Computed values

Crystal, Space group, Case, expt., Method, Remark, Result
BaBrI, F-43m, -, "BaBrI (Pnma): density 5.2 g/cm³ (single crystal, Eu-doped)", PBEsol, -, length of lattice vector a 7.928 angstrom; theoretical density 4.587 g/cm^3; ⟨d_NN⟩ 3.433 angstrom; d_min(I–first shell) 3.433 angstrom; distance from iodine to the furthest atom in its first coordination sphere 3.433 angstrom
TiWN2, R-3m, at 3 GPa, -, r²SCAN+rVV10, -, DOS within ~0.2 eV of E_F 0.494 states/eV per atom; ⟨v_F⟩ 6.223 10⁵ m/s
Na-Mn-Bi compound NaMnBi, P4/nmm, under biaxial strain of +0.75% in the (110) plane, -, r²SCAN, -, average electron effective mass 1.01 m₀
tin carbide (SnC), R-3m, -, -, PET-OMat-S (machine-learned potential), -, cell volume per atom 17 Å³ per atom
CsSr2AsCl2, P-6m2, -, -, MACE-MPA-0 (machine-learned potential), -, bulk modulus B 19 GPa
zincite (ZnO), -, uniaxial strain ε = -1.2% along [0001], unstrained ZnO (P63mc): volume 11.80 Å³/atom (diffraction), Tersoff (force field), -, cell volume per atom 12 Å³ per atom
Zn3SSeTe, Cm, uniaxial strain ε = -2.4% along [010], -, PBE, -, distance from zinc to the furthest atom in its first coordination sphere 2.651 angstrom; strain averaged over the two transverse directions 0.664 %
MoTiCN, P3m1, "uniaxial strain ∥ [1-100]: +1%, transverse dimensions constant", -, AM05, -, DOS within ~0.2 eV of E_F 0.362 states/eV per atom; strain energy per atom 1.746 meV/atom; uniaxial stress (tension positive) 5.319 GPa
In2Ga2AlN5, Imm2, -, -, PBE, -, computed lowest direct band-gap energy E_dir 0.959 eV
ordered PbZr0.5Ti0.5O3, Pmm2, under biaxial strain of -0.5% in the (001) plane, -, PBEsol, doubtful, hole effective mass m_h* harmonically averaged over directions 0.509 m₀
AlB2-type LuB2, P6/mmm, -, volume 11.26 Å³/atom (diffraction), r²SCAN, -, cell volume per atom 11 Å³ per atom
ordered W0.5Mo0.5O3, -, ultrathin sheet, -, PBEsol, doubtful, electron affinity (EA) 7.5 eV
Y-Co compound YCo5, P6/mmm, -, volume 14.06 Å³/atom (diffraction), SevenNet-l3i5 (machine-learned potential), -, cell volume per atom 14 Å³ per atom
Ge2Sn9C, P3m1, -, -, GFN1-xTB (tight binding), -, cell volume per atom 29 Å³ per atom
Al2NP, P3m1, -, -, r²SCAN, without LO-TO splitting, top zone-centre optical mode 660 cm⁻¹
InAlPAs, R3m, +3% biaxial strain in the (0001) plane, -, optB88-vdW, -, cell volume per atom 26 Å³ per atom
silver niobium oxide (AgNbO3), Cmcm, -, "AgNbO3 (Pbcm): volume 12.15 Å³/atom (292 K, diffraction)", PBEsol, -, cell volume per atom 12 Å³ per atom
gold iodide (Au2I3), R-3c, at a pressure of 8 GPa, -, LDA, -, DOS within ~0.2 eV of E_F 0.700 states/eV per atom
WN, P63mc, +2.4% biaxial strain in the (10-10) plane, -, PBE, -, DOS within ~0.2 eV of E_F 0.626 states/eV per atom; ⟨v_F⟩ 4.224 10⁵ m/s
Pd3Cd3Sb2, Pm, -, -, PBEsol, -, density of states at the Fermi energy 0.396 states/eV per atom
MnCrAsCl, P3m1, at 4 GPa, -, PBE, -, magnetic moment per atom 1.8 μB per atom
ordered InAs0.25P0.75, P-43m, -, -, GFN1-xTB (tight binding), -, bulk modulus B 64 GPa
V4CP2, P-62m, -1.5% uniaxial strain along [11-20], -, PBE, -, cell volume per atom 12 Å³ per atom
CdHgBr4, P-4m2, -0.75% biaxial strain in the (001) plane, -, GW (G0W0@PBE), -, computed lowest direct band-gap energy E_dir 3.180 eV
silver palladium chromium oxide (AgPd2CrO4), C2/c, -, -, PBE+U, -, magnetic moment per atom 0.1 μB per atom
aluminum chloride (AlCl3), -, "ultrathin sheet, strained +2% along both in-plane axes", -, PET-MAD-S 1.6+D3(BJ) (machine-learned potential), -, strain energy per atom 5.516 meV/atom; mean in-plane 2D stress (positive = tensile) 1.114 N/m
ordered In0.75Al0.25Sb, Pm, uniaxial strain ε = -1% along [100], -, SevenNet-l3i5 (machine-learned potential), -, strain energy per atom 0.408 meV/atom; uniaxial stress (tension positive) -0.372 GPa
ferroelectric orthorhombic HfO2, -, under biaxial strain of +1.6% in the (010) plane, "unstrained HfO2 (monoclinic, P21/c): smallest direct gap 5.61 eV (powder, 300 K, diffuse reflectance)", HSE06@PBE, -, computed lowest direct band-gap energy E_dir 6.458 eV
rock-salt ErSb, Fm-3m, under biaxial strain of +2% in the (111) plane, "unstrained ErSb (NaCl type, Fm-3m): a = 6.106 Å", PBE, -, length of lattice vector a 6.272 angstrom; theoretical density 7.793 g/cm^3; ⟨d_NN⟩ 3.136 angstrom; d_min(Sb–first shell) 3.136 angstrom; distance from antimony to the furthest atom in its first coordination sphere 3.136 angstrom; ε_zz (z normal to the (111) plane) -2.760 %
iron zinc chromium oxide (Fe5Zn3Cr4O16), C222, -, -, PBE+U, -, maximum atom-resolved spin moment 4.300 μ_B
strontium titanium ruthenium oxide (Sr2TiRuO6), P4/mbm, -, -, PBE, -, cell volume per atom 12 Å³ per atom
gallium aluminum nitride (Ga5AlN6), P3m1, "uniaxial strain ∥ [11-20]: +1%, transverse dimensions constant", -, PBEsol, -, hole effective mass m_h* harmonically averaged over directions 0.522 m₀; strain energy per atom 1.182 meV/atom; uniaxial stress (tension positive) 3.494 GPa